DFT results

Q: What does r2SCAN+D3(BJ) give for Cs2Na2HfTe4 (C222)?
A: The hole effective mass (harmonic mean over directions) is 0.913 mₑ.

Task: estimate the BEEF-vdW result for HfZrSnSe6 (R3).
Answer: mean atomic volume 28.8 Å³ per atom

Q: What does r2SCAN-L give for ordered Cs₁.₅K₀.₅Te (P-4m2, #115)?
A: The average electron effective mass is 0.34 mₑ.

Q: What does PET-OMAD-S (machine-learned potential) give for beta-WB?
A: The mean atomic volume is 10.3 Å³ per atom.
Measurements on WB (I41/amd) find a volume of 10.27 Å³/atom (diffraction).

Q: What does r2SCAN give for ScAl2N3 (I-4m2) (-2.25% uniaxial strain along [100])?
A: The lowest zone-centre optic mode frequency (negative when imaginary) is 204.2 1/cm, the orientation-averaged phonon thermal conductivity at 300 K is 98.98 W m⁻¹ K⁻¹, the κ_ph(300 K) perpendicular to the c axis is 123.9 W m⁻¹ K⁻¹ and the mean κ_lat of the monoisotopic crystal at T = 300 K is 99.06 W m⁻¹ K⁻¹.

Task: estimate the HSE06 result for Ni₂CoFe (P4/mmm, #123) (+1% isotropic strain within the (001) plane).
Answer: lowest zone-centre optic mode frequency (negative when imaginary) 196.8 1/cm

Q: What does TASK give for ordered Cd₀.₄Zn₀.₆Se (R3m, #160) (in the Cd₂Zn₃S₅ lattice)?
A: The calculated VBM–CBM gap is 2.49 eV.

Q: What does DD-r2SCANH give for B4 ZnO?
A: The calculated VBM–CBM gap is 2.80 eV.
Experiment gives ZnO (P63mc) a band gap of 3.44 eV (0 K, direct).

Task: estimate the PBEsol+DMFT result for FeIr3 (P4/mmm) (+1.5% biaxial strain in the (001) plane).
Answer: largest persistent d-electron local moment in the paramagnet 0.933 μ_B, max. instantaneous d moment 2.090 μ_B and mass enhancement m*/m 1.475

Q: What does rev-vdW-DF2 give for CuZr₂Sc₂ (I4/mmm, #139)?
A: The DOS near E_F (about ±0.2 eV) is 1.319 states/eV per atom.

Task: estimate the LDA result for L21 Co₂MnSi (-0.5% isotropic strain within the (001) plane).
Answer: DOS near E_F (about ±0.2 eV) 0.359 states/eV per atom, Fermi velocity averaged over the Fermi surface 4.456 10⁵ m/s, spin polarization near the Fermi level 69.57 % and maximum spin magnetic moment on a single atom 2.811 μ_B
As measured, unstrained Co2MnSi (L21, Fm-3m) has an ordered moment of 3.6 μB (for Mn).

Q: What does PBEsol give for Sn₃PbTe₄ (Cmmm, #65)?
A: The E_form is -0.31 eV per atom.

Q: What does PBEsol give for BaSnF6 (Fm-3m) (remark: without LO-TO splitting)?
A: The highest Γ-point phonon frequency is 582 1/cm.

Task: estimate the PET-OMAD-S+D3(BJ) (machine-learned potential) result for ordered Ba₀.₇₅Sr₀.₂₅C₂ (C2, #5).
Answer: lowest zone-centre optic mode frequency (negative when imaginary) 53.93 1/cm

Q: What does r2SCANh give for InCsBr₃ (Imm2, #44) (-3% isotropic strain within the (001) plane)?
A: The calculated VBM–CBM gap is 3.66 eV.

Q: What does PBEsol give for cubic antiperovskite AgMn₃N (remark: not the ground state)?
A: The DOS near E_F (about ±0.2 eV) is 0.928 states/eV per atom, the spin polarization near the Fermi level is -16.11 % and the maximum spin magnetic moment on a single atom is 2.260 μ_B.
In experiments on it, the ordered moment is 3.1 μB (for Mn).

Task: estimate the MACE-MPA-0 (machine-learned potential) result for CsKPdC2 (P3m1) (remark: without LO-TO splitting).
Answer: highest Γ-point phonon frequency 1861 1/cm

Q: What does HSE06 give for K4SSe (P4/mmm) (remark: doubtful: it includes the strain energy of another functional's geometry)?
A: The E_form is -1.16 eV per atom.

Task: estimate the r2SCANh result for Li2CdSiTe4 (I-42m).
Answer: mean atomic volume 30.4 Å³ per atom

Q: What does HSE12s give for A15 Nb3Si (Pm-3n)?
A: The mean atomic volume is 16.4 Å³ per atom.
As measured, Nb3Si (Pm-3m) has a volume of 18.79 Å³/atom (diffraction).

Q: What does PBEsol give for Ti4Te3Se (C2)?
A: The E_form is -0.81 eV per atom.

Q: What does HSE06 give for CdGa2GeAs4 (I-42m) (on the lattice of CdGa2SnAs4)?
A: The calculated VBM–CBM gap is 0.37 eV.

Task: estimate the r2SCAN result for InAlPAs (R3m).
Answer: calculated minimum direct band gap 1.724 eV

Q: What does HSE06 give for BaTaNbO6 (Cm) (+1.5% uniaxial strain along [001])?
A: The calculated minimum direct band gap is 5.312 eV.

Q: What does r2SCAN give for AgPd₆Pt (Fm-3m, #225)?
A: The DOS near E_F (about ±0.2 eV) is 1.431 states/eV per atom.

Task: estimate the PBEsol result for Pb₄CaS₅ (Immm, #71).
Answer: hole effective mass (harmonic mean over directions) 0.202 mₑ, Voigt–Reuss–Hill shear modulus 32.82 GPa, polycrystalline Young's modulus (Hill) 83.36 GPa, VRH Poisson's ratio 0.270 and isotropic aggregate V_P 3.914 km/s

Q: What does r2SCAN+rVV10 give for CaCrBr5Cl (P1)?
A: The lowest zone-centre optic mode frequency (negative when imaginary) is 43.48 1/cm.

Task: estimate the WC result for FeCsF₆ (R-3m, #166) (remark: doubtful).
Answer: average electron effective mass 5.80 mₑ

Q: What does TASK give for CrCuO₂ (Cmcm, #63) (under an applied pressure of 4.5 GPa)?
A: The maximum spin magnetic moment on a single atom is 2.977 μ_B.
Experiment gives CrCuO2 (R-3m) an ordered moment of 2.8 μB (for Cr, give or take 0.2, the largest moment of an elliptical helix, at 5 K, by neutron diffraction, on a single crystal).

Q: What does TPSS give for Sr₂BaS₃ (Immm, #71)?
A: The calculated VBM–CBM gap is 2.47 eV.

Task: estimate the PBEsol result for ordered Mg₀.₂₅Zn₀.₇₅Se (P3m1, #156).
Answer: incompressibility 60 GPa

Q: What does MACE-MPA-0 (machine-learned potential) give for Hf2NbC3 (P-3m1) (-0.8% uniaxial strain along [0001])?
A: The lowest zone-centre optic mode frequency (negative when imaginary) is 118.3 1/cm.